Within r2SCAN, pyrite-type nickel disulfide (space group Pa-3, cubic) is found to have a bulk modulus B0 of 94 GPa. In experiments on NiS2 (Pa-3), the bulk modulus is 109 GPa (vaesite, linear P-V fit to 4 GPa, static compression).

Within rev-vdW-DF2, Er₂CdS₄ spinel is found to have a ΔHf of -1.8 eV/atom.

Within rev-vdW-DF2, CoGa₃ (space group P4₂/mnm, tetragonal) is found to have a mean atomic volume of 16 Å^3/atom. In the lab, CoGa3 (P42/mnm) shows a volume of 15.64 Å³/atom (diffraction).

Cd4P2I3 (space group Pbca) was studied in BEEF-vdW, where its mean atomic volume equals 31 Å^3/atom. Experiment gives it a volume of 28.83 Å³/atom (diffraction).

EuPd2Si2 (space group I4/mmm) was studied in r2SCAN+D4, where its spin magnetic moment of Eu equals 6.70 μB.

Within r2SCAN+D3, calcite CaCO3 (space group R-3c) is found to have a polycrystalline shear modulus G of 33.7 GPa, an isotropic Young's modulus of 89.3 GPa, an isotropic Poisson ratio ν of 0.326, an elastic stiffness coefficient c11 of 164 GPa, an elastic stiffness coefficient c12 of 68.6 GPa and an elastic stiffness coefficient c13 of 63.2 GPa. In the lab, it shows a shear modulus of 32 GPa (calcite, isotropic polycrystal average), a Young's modulus of 88.3 GPa (polycrystal, 298 K, pressed powder compact, extrapolated to zero porosity, four-point beam flexure), a Poisson's ratio of 0.32 (calcite), a C11 of 137 GPa (calcite, single crystal), a C12 of 57.1 GPa (calcite, single crystal, 298 K) and a C13 of 51.1 GPa (calcite).

Within PBE0, wurtzite AlN (space group P63mc) is found to have a static dielectric constant of 8. As measured, it has a static permittivity of 8.7 (ceramic, at 1 MHz).

hexagonal cadmium sulphide (structure relaxed with r2SCAN+rVV10) was studied in evGW0, where its calculated Eg (direct) equals 2.63 eV. Measurements on it find a band gap of 2.5 eV (298 K).